{"compound": "Be3La2As4", "space_group": "P-6m2, #187", "method": "MACE-MPA-0 (machine-learned potential)", "B_0 [GPa]": 58}
{"compound": "CsLuS2 (11-20) surface", "space_group": "R-3m, #166", "system": "t_film = 4.0 Å", "method": "PBEsol", "surface energy [J/m^2]": 0.4}
{"compound": "Ag3In", "space_group": "P-3m1", "system": "(10-10) surface, 5.2 Å film", "method": "rev-vdW-DF2", "work function [eV]": 4.5}
{"compound": "rock salt TiN (001) surface", "system": "t_film = 10.4 Å", "method": "MEAM (force field)", "surface energy [J/m^2]": 1.3}
{"compound": "HfZrSe2Te2", "space_group": "Pm, #6", "system": "freestanding sheet, 1-layer slab", "method": "PET-MAD-S 1.6 (machine-learned potential)", "remark": "doubtful: it includes the strain energy of another functional's geometry", "formation energy per atom [eV/atom]": -1.3}
{"compound": "CrSiTe3", "space_group": "R-3, #148", "system": "I dopant on a Te site, on 1 of 18 sublattice sites", "method": "PBE+D3(BJ)", "remark": "doubtful: the moment doesn't fit the electron count, so bands are partly filled on this k-mesh", "total magnetic moment per cell [μB]": 17.87, "maximum site-projected spin moment [μB]": 3.006}
{"compound": "orthorhombic tridymite (SiO2)", "space_group": "C222_1, #20", "method": "r²SCAN", "formation energy per atom [eV/atom]": -3.0, "experiment": "SiO2 (phase not stated): formation enthalpy = -910.7 kJ/mol, or -3.146 eV/atom (298 K)"}
{"compound": "CaCdF4 (100) surface", "space_group": "Pmmn, #59", "system": "t_film = 5.8 Å", "method": "PBE", "average nearest-neighbor distance ⟨d_NN⟩ [Å]": 2.317, "geometric slab thickness excluding atomic radii [Å]": 3.913, "shortest interatomic distance d_min [Å]": 2.288}
{"compound": "BiSbSeTe2", "space_group": "P2/m, #10", "system": "freestanding sheet, thickness of 2 layers", "method": "r2SCAN+D3(BJ)", "conduction band minimum below the vacuum level [eV]": 4.4}
{"compound": "TiNbAl4 (010) surface", "space_group": "Amm2, #38", "system": "t_film = 5.9 Å", "method": "revPBE", "remark": "doubtful: it includes the strain energy of another functional's geometry", "surface energy [J/m^2]": 1.9}
{"compound": "wurtzite ZnO (10-10) surface", "space_group": "P6_3mc, #186", "system": "t_film = 5.6 Å", "method": "PW91", "remark": "doubtful: it includes the strain energy of another functional's geometry", "surface energy [J/m^2]": 0.9}
{"compound": "SnO2 (0001) surface", "space_group": "P3_221, #154", "system": "t_film = 8.3 Å", "method": "PBE", "VBM depth below vacuum [eV]": 7.4, "experiment": "SnO2 (P42/mnm): ionisation energy = 7.9 eV (valence band maximum relative to vacuum)"}
{"compound": "Cd2HgSTe2", "space_group": "P3m1", "system": "As substituting for Te (next to 1 Cd and 3 Hg), 1 in 8", "method": "r²SCAN", "cell length a [Å]": 4.433, "lattice parameter c [Å]": 10.99, "mean dopant–neighbour distance over the 4 closest atoms [Å]": 2.571, "atomic volume change ΔΩ/Ω_0 [%]": -2.402}
{"compound": "YNiSi3", "space_group": "Cmmm, #65", "method": "PBEsol", "cell length a [Å]": 3.893, "unit-cell parameter b [Å]": 20.88, "lattice parameter c [Å]": 3.919, "mass density [g cm⁻³]": 4.834, "average nearest-neighbor distance ⟨d_NN⟩ [Å]": 2.386, "shortest interatomic distance d_min [Å]": 2.237, "experiment": "a = 3.93, b = 21.021, c = 3.96 Å (single crystal, single-crystal X-ray diffraction, on the paper's own axes)"}
{"compound": "Bi2InSbTe6", "system": "sheet", "method": "r²SCAN", "remark": "doubtful", "conduction band minimum below the vacuum level [eV]": 4.8}
{"compound": "NaCl-type CsCl", "system": "K dopant on a Cs site, on 1 of 16 sublattice sites", "method": "r²SCAN", "cell length a [Å]": 6.969, "mean dopant–neighbour distance over the 6 closest atoms [Å]": 3.320, "atomic volume change ΔΩ/Ω_0 [%]": -1.663}
{"compound": "YSc5In2N8", "space_group": "R3m, #160", "system": "Si dopant on a N site (site 7 of 8), on 1 of 24 sublattice sites", "method": "PBE", "total magnetic moment per cell [μB]": 0.995, "maximum site-projected spin moment [μB]": 0.145}
{"compound": "Pt3SSe5", "system": "Sb dopant on a S site in a sheet, on 1 of 4 sublattice sites", "method": "LDA", "remark": "doubtful: it includes the strain energy of another functional's geometry", "ΔE_sub [eV]": 1.4}
{"compound": "ErRuNiSi2", "space_group": "I-4m2, #119", "method": "MACE-MPA-0 (machine-learned potential)", "remark": "without LO-TO splitting", "highest optical phonon frequency at Γ [cm-1]": 386}
{"compound": "NbSiC2", "space_group": "P63mc", "system": "P substituting for C (next to 1 Nb and 3 Si), 1 in 16", "method": "PET-OMAD-S (machine-learned potential)", "ΔE_sub [eV]": -0.1}
{"compound": "ordered KCl0.6Br0.4", "space_group": "C2/m, #12", "system": "S dopant on a Cl site (site 2 of 2), 16.7% S doping", "method": "PBE", "cell length a [Å]": 15.10, "unit-cell parameter b [Å]": 4.647, "lattice parameter c [Å]": 11.39, "mean dopant–neighbour distance over the 6 closest atoms [Å]": 3.278, "atomic volume change ΔΩ/Ω_0 [%]": 0.809}
{"compound": "WSSe", "space_group": "Pm, #6", "system": "freestanding sheet, thickness of 2 layers", "method": "PBE+D3(BJ)", "remark": "doubtful", "VBM depth below vacuum [eV]": 5.0}
{"compound": "ordered CdSe0.2Te0.8", "space_group": "R3m, #160", "system": "Sb dopant on a Te site (site 4 of 4), 25% Sb doping", "method": "LDA", "remark": "doubtful", "total magnetic moment per cell [μB]": 0.000, "maximum site-projected spin moment [μB]": 0.000}
{"compound": "γ-TaNO (110) surface", "system": "t_film = 11.1 Å", "method": "LDA", "VBM depth below vacuum [eV]": 6.6}